| compound | space group | system | measured | functional | remark | result |
|---|---|---|---|---|---|---|
| Mg₃ZnS₄ | Cmmm, orthorhombic | - | - | DFT (PBEsol) | doubtful | directional harmonic mean hole mass ⟨1/mh*⟩⁻¹ 0.720 m_e |
| Fe3Co5 | Amm2 | - | - | DFT (PBE) | - | calculated band-gap energy 0.00 eV |
| GeSi₅ | P2/m, monoclinic | - | - | DFT (r2SCAN) | - | volume per atom 20.5 A^3/atom |
| BiSb₃S₃Te₃ | Cm, monoclinic | - | - | PET-OMat-S+D3(BJ) (machine-learned potential) | - | heat of formation -0.24 eV per atom |
| Fe3CoPdNi | Amm2 | (010) surface, 3.7 Å film | - | DFT (PBE) | - | nearest-neighbor distance averaged over all atoms 2.425 angstrom; z_max − z_min of the slab's atomic positions 2.766 angstrom; shortest interatomic contact 2.356 angstrom |
| SnGe2N4 | P21/m | - | - | DFT (r2SCAN) | - | heat of formation 0.00 eV per atom |
| HfSnS₄ | Imma, orthorhombic | substitutional phosphorus impurity at the sulfur site (next to 1 Hf and 2 Sn), 1/16 substitution | - | WC | doubtful: it includes the strain energy of another functional's geometry | substitution energy 2.10 eV |
| In₂GaAlN₄ | Pm, monoclinic | - | - | HSE06@PBE | - | calculated widest gap in the density of states around EF 1.996 eV; calculated energy of the lowest unoccupied state relative to the highest occupied state 1.996 eV |
| LiAlO2 | P41212 | (001) surface, 9.4 Å film | - | revTPSS | - | calculated direct band gap 4.004 eV |
| Sn₂Ge₂H | - | 2D form, Cl substituted for the outermost H atoms | - | r2SCAN+rVV10 | - | ionization potential (IP) 6.30 eV |
| tantalum mononitride | P-3m1, trigonal | neutral tantalum vacancy, nitrogen-rich, 36 atoms/cell | - | DFT (PBEsol) | - | E_f 0.47 eV |
| YAl₂Ge₂ | P-3m1, trigonal | substitutional arsenic impurity at the germanium site, 1/12 substitution | - | SCAN | - | DOS near EF (about ±0.4 eV) 0.301 states/eV per atom |
| fcc copper | - | - | - | r2SCAN+rVV10 | - | DOS near EF (about ±0.2 eV) 0.284 states/eV per atom; avg. Fermi velocity vF 11.48 10⁵ m/s |
| epsilon-FeSi | P213 | (001) surface, 11.1 Å film | - | LAK | doubtful | workfunction 4.58 eV |
| In4Te2SeS | Pm | - | - | PBE+D3(BJ) | - | mean layer spacing 8.529 angstrom |
| Cs₂CuF₆ | Fm-3m, cubic | neutral interstitial nitrogen atom, supercell of 36 atoms | - | DFT (PBEsol) | - | max. displacement of host atoms 1.012 angstrom |
| simple cubic Ge | Pm-3m | neutral Ge interstitial, 32-atom cell, from the pure elements | - | DFT (r2SCAN) | - | E_f 0.95 eV |
| NaH | Fm-3m | - | bulk modulus = 19.4 GPa (powder, high-pressure X-ray diffraction) | r2SCAN+D4 | - | incompressibility 25 GPa |
| NbSiC2 | R3m | - | - | DFT (PBE) | - | length of lattice vector a 3.208 angstrom; unit-cell parameter c 16.69 angstrom |
| RbAuS (100) surface | Cmcm, orthorhombic | 13.2 Å slab | - | DFT (PBEsol) | - | EA 2.46 eV |
| ScCd₃ | P6₃/mmc, hexagonal | substitutional lutetium impurity at the scandium site, 1/6 substitution | - | DFT (PBE) | - | length of lattice vector a 6.421 angstrom; unit-cell parameter c 4.915 angstrom; mean dopant–neighbour distance over the 12 closest atoms 3.171 angstrom; relative change in mean atomic volume 0.980 % |
| calcium acetylide (001) surface | I4/mmm, tetragonal | 9.5 Å slab | - | DFT (PBEsol) | - | EA 4.51 eV |
| W₂S₃Se | P2/m, monoclinic | - | - | GLLB-SC | doubtful | CBM effective mass 0.58 m_e |
| Y₆Sc₄InGaN₁₂ | C2/m, monoclinic | - | - | MACE-MPA-0+D3(BJ) (machine-learned potential) | - | frequency of the highest optical mode at Γ in the computed cell 646.9 cm^-1 |
| KFe₂As₂ | I4/mmm, tetragonal | neutral antisite arsenic on the iron sublattice, 25-site supercell, all Δμ = 0 relative to the elemental phases | - | DFT-LDA | - | E_f 1.38 eV |
| SnPbS₂ | P4/mmm, tetragonal | - | - | DFT (PBEsol) | doubtful: the cell and its end members may not have kept one structure | excess enthalpy over a mechanical mixture of Fm-3m PbS and Fm-3m SnS 8.069 meV per atom |
| CaNiPI | R3m, rhombohedral | 2D form, 3 monolayers | - | PBE+D3(BJ) | - | DOS near EF (about ±0.2 eV) 0.796 states/eV per atom; spin polarisation in the vicinity of the Fermi level 8.28 %; maximum spin magnetic moment on a single atom 0.320 μ_B |
| iron (001) surface | Fm-3m, cubic | 3.4 Å slab | Fe (Im-3m): mean surface energy = 2 J/m² | DFT (PBE) | doubtful: it includes the strain energy of another functional's geometry | γ_surf 3.64 J/m² |
| FeNiB₂ | Pmc2₁, orthorhombic | - | - | DFT (PBEsol) | - | volume per atom 7.7 A^3/atom |
| rock-salt potassium fluoride (110) surface | - | 16.9 Å slab | KF (Fm-3m): ionisation energy = 10.44 eV (photoelectric threshold) | DFT (PBEsol) | - | ionization potential (IP) 5.64 eV |
| monoclinic zinc tungstate (010) surface | - | 11.4 Å slab | - | CHGNet 0.3.0 (machine-learned potential) | - | γ_surf 0.29 J/m² |
| HfTiS2Se2 | - | P substituting for S in a sheet, 1 in 12 | - | DFT (PBEsol) | - | workfunction 5.84 eV |